DFT (PBEsol) predicts that SnIr$_3$Ti$_3$Li$_3$Si$_2$ (Imm2, no. 44) (+2.25% biaxial strain in the (100) plane) has a volume of 14.2 A^3/atom.
DFT (PBEsol) gives Ag$_2$PdSc$_3$ (P4/mmm, no. 123) a density of electronic states g(E) within roughly 0.2 eV on either side of the Fermi level of 0.827 states/eV per atom, an isotropic shear modulus μ (Hill approximation) of 32.72 GPa, a Hill Young's modulus E$_H$ of 88.64 GPa, a C$_{11}$ of 129.4 GPa, a C$_{12}$ of 90.35 GPa and a C$_{13}$ of 87.28 GPa.
RS-DDH predicts that AuK$_2$As (Cmcm, no. 63) has a calculated direct band gap of 1.869 eV.
mTASK gives AlY$_5$N$_6$ (Cmmm, no. 65) a calculated direct band gap of 1.661 eV.
optB86b-vdW gives InGa3N2As2 (R3m) a density of electronic states g(E) within roughly 0.2 eV on either side of the Fermi level of 0.214 states/eV per atom.
optB88-vdW predicts that LaY$_3$PSbBi$_2$ (Pm, no. 6) has a density of electronic states g(E) within roughly 0.4 eV on either side of the Fermi level of 0.201 states/eV per atom.
DFT (r2SCAN) predicts that AlInAg$_2$Te$_2$Se$_2$ (P1, no. 1) (remark: without LO-TO splitting) has a highest-frequency Γ mode without LO–TO splitting of 339 cm-1.
HSE12+SOC predicts that Lu$_2$S$_3$ (lutetium sulfide) (R$\bar{3}$, no. 148) has a calculated direct band gap of 4.028 eV.
DFT (PBEsol) predicts that TiSiO$_4$ (titanium orthosilicate) (F$\bar{4}$3m, no. 216) (remark: doubtful) has a hole eff. mass (directional harmonic avg.) of 1.631 m0.
rVV10 predicts that Al$_2$S$_3$ (aluminum sulfide) (C2/m, no. 12) (-3% biaxial strain in the (001) plane) has a minimum optical phonon frequency ω$_{min}$ at the Γ point (imaginary modes negative) of 52.28 cm-1.
HISS predicts that InAgSc$_2$ (Fm$\bar{3}$m, no. 225) has a volume of 21.4 A^3/atom.
DFT (PBEsol) predicts that Bi$_2$CdSrCs$_2$ (P$\bar{4}$m2, no. 115) (remark: doubtful: the gap is so narrow that the bands may be inverted) has an average electron effective mass of 0.07 m0.
PET-OMAD-S (machine-learned potential) gives HgCdS$_2$ (R3m, no. 160) a volume of 25.0 A^3/atom.
DFT (r2SCAN) gives PbCd3S4 (Cm) a hole eff. mass (directional harmonic avg.) of 0.925 m0.
hybrid DFT (HSE06) gives high-pressure δ-vanadium pentoxide (+4.5% shear strain between [001] and [010]) a calculated electronic band gap of 2.67 eV. When unstrained V2O5 (Pmmn) is measured, the band gap is 2.4 eV.
DFT (LDA) predicts that TiZrTe$_4$ (P2/m, no. 10) (+2.4% biaxial strain in the (100) plane, other dimensions held) has a minimum optical phonon frequency ω$_{min}$ at the Γ point (imaginary modes negative) of 78.93 cm-1.
DFT (PBEsol) gives SrCa2In3Bi6 (C2/m) an E$_{form}$ of -0.45 eV/atom.
DFT (PBEsol) predicts that Mg$_2$CaSb$_2$ (P$\bar{3}$m1, no. 164) (at 6 GPa) has a volume of 24.9 A^3/atom. When Mg2CaSb2 (P-3m1) at ambient pressure is measured, the volume is 28.51 Å³/atom (diffraction).
hybrid DFT (HSE06) gives WMo$_3$N$_4$ (P$\bar{6}$m2, no. 187) (-1.6% uniaxial strain along [11-20]) a density of electronic states g(E) within roughly 0.2 eV on either side of the Fermi level of 0.368 states/eV per atom, a strain energy E$_s$ of 4.775 meV atom⁻¹ and a σ (uniaxial, tension positive) of -9.991 GPa.
MS-B86bl gives Sn$_3$Si$_7$ (R3m, no. 160) (on the lattice of Ge3Si7) a density of electronic states g(E) within roughly 0.2 eV on either side of the Fermi level of 0.082 states/eV per atom.
DFT (PBEsol) gives SrPd4In (F-43m) a calculated electronic band gap of 0.00 eV.
DFT (r2SCAN) gives antiperovskite SnSr$_3$O a length of lattice vector a of 5.147 Å, a crystal density of 4.842 g/cc and a mean nearest-neighbour (NN) spacing of 2.787 Å. Experiment gives it a = 5.139 Å (cubic antiperovskite, single crystal, literature diffraction value) and a density of 4.78 g/cm³ (perovskite type).
DFT (r2SCAN) gives HgAgNaSiSeTe$_3$ (P1, no. 1) a volume of 31.2 A^3/atom.
r2SCAN+rVV10 gives FeTaO4 (F222) a volume of 12.2 A^3/atom.